Formula & Space group & Case & Theory & Remark & Result & experimental value \\
\hline
tetragonal AgIn2Sn2 & I4mm, No. 107 & (001) biaxial strain, ε = -2.25% & PBE+D3(BJ) & - & average volume per atom 24.5 Å^3/atom & - \\
HfWO5 & Amm2 & - & SevenNet-0 (machine-learned potential) & without LO-TO splitting & top zone-centre optical mode 879 cm-1 & - \\
rhombohedral K4CdP2 & R-3m, No. 166 & uniaxial ε_[11-20] = +1.6%, ε⊥ = 0 & r²SCAN & doubtful & ⟨ε∞⟩ 4.460; n_avg (long-wavelength limit, mean over directions) 2.112 & - \\
monoclinic Au4InSn & C2, No. 5 & - & GGA-PBEsol & - & ΔHf -0.12 eV atom⁻¹ & - \\
Cu2AlGaO4 & P-3m1 & - & GGA-PBE & - & theoretical minimum direct band gap 2.194 eV & - \\
rhombohedral ordered InP0.5As0.5 & R3m, No. 160 & (0001) biaxial strain, ε = -1.2% & r²SCAN+rVV10 & - & theoretical energy band gap 0.29 eV & - \\
Zn8S4Se3Te & P3m1 & - & Stillinger-Weber (force field) & without LO-TO splitting & top zone-centre optical mode 452 cm-1 & - \\
tetragonal CoAgZn2 & P4/mmm, No. 123 & (001) biaxial strain, ε = -1% & PET-MAD-S 1.6 (machine-learned potential) & - & lowest optical-branch frequency at the BZ center (negative for an imaginary mode) 88.36 cm-1 & - \\
orthorhombic PbZn2Se3 & Immm, No. 71 & - & GGA-PBEsol & - & near-Fermi-level density of states (DOS, window half-width ≈ 0.2 eV) 0.161 states/eV per atom & - \\
Ge7Si5 & P3m1 & +1.5% biaxial strain in the (10-10) plane & Tersoff (force field) & - & average volume per atom 22.0 Å^3/atom & - \\
monoclinic ordered Mg0.25Cd0.25Zn0.5Te & Pm, No. 6 & - & PET-OMAD-S+D3(BJ) (machine-learned potential) & - & polycrystalline shear modulus in the Voigt-Reuss-Hill approximation 17.16 GPa; polycrystalline Young's modulus (Hill) 45.88 GPa; νH 0.337; longitudinal acoustic velocity (polycrystalline average) 3.578 km s⁻¹; polycrystalline shear wave velocity 1.775 km s⁻¹; Debye temperature derived from elastic moduli 191.6 K & - \\
TaWS4 & - & two-dimensional crystal, uniaxially strained in-plane by +0.75%, normal to a shortest lattice vector & GGA-PBEsol & - & electron work function 5.88 eV & - \\
cubic Ge2SnTiO6 & Fm-3m, No. 225 & P = 3 GPa & PBEsol+SOC & - & average volume per atom 11.9 Å^3/atom & - \\
orthorhombic CoPdNiSi6 & Imm2, No. 44 & +1.6% strain applied along the [010] axis & WC & - & near-Fermi-level density of states (DOS, window half-width ≈ 0.2 eV) 0.184 states/eV per atom & - \\
monoclinic CoAuNi2Si4 & Pm, No. 6 & - & GFN1-xTB (tight binding) & doubtful: it relaxed to a cell whose proportions differ from the given one's by over 8% & B0 108 GPa & - \\
tetragonal Pd3P & I-4, No. 82 & - & LDA & - & a 9.679 angstrom; c 4.682 angstrom; density 10.61 g/cm3; average nearest-neighbor distance ⟨dNN⟩ 2.381 angstrom & Pd3P (Pnma): density 10.275 g/cm³ (x-ray) \\
ScGaSe2Te & R3m & - & PBE+D3(BJ) & - & density 5.591 g/cm3; average nearest-neighbor distance ⟨dNN⟩ 2.673 angstrom; a 3.821 angstrom; c 28.20 angstrom; Sc-site bond length averaged over the 6 nearest neighbours 2.795 angstrom & - \\
tetragonal ordered Sn0.0625Si0.4375Ge0.5 & P-4m2, No. 115 & P = 2 GPa & GGA-PBE & - & average volume per atom 22.3 Å^3/atom & - \\
Fe5Pt3Ni2 & P4/mmm & - & MACE-MPA-0 (machine-learned potential) & - & average volume per atom 13.2 Å^3/atom & - \\
cubic aluminium nitride & Fm-3m, No. 225 & - & HSE06 & - & theoretical minimum direct band gap 6.823 eV & AlN (F-43m): smallest direct gap 5.93 eV (film, spectroscopic ellipsometry) \\
CdZnS2 & P3m1 & - & LDA & - & CBM effective mass 0.14 m_e & - \\
delafossite YCuO2 & R-3m, No. 166 & -0.5% strain applied along the [0001] axis & GGA-PBE & - & theoretical energy band gap 2.64 eV & unstrained YCuO2 (phase not stated): optical gap 3.5 eV \\
orthorhombic B3Al3P5As & Pmm2, No. 25 & - & GGA-PBE & - & ΔHf -0.22 eV atom⁻¹ & - \\
hexagonal KSr2AsI2 & P-6m2, No. 187 & at the lattice parameters of RbSr2AsI2 & GW (G0W0@PBE) & - & theoretical minimum direct band gap 1.673 eV & - \\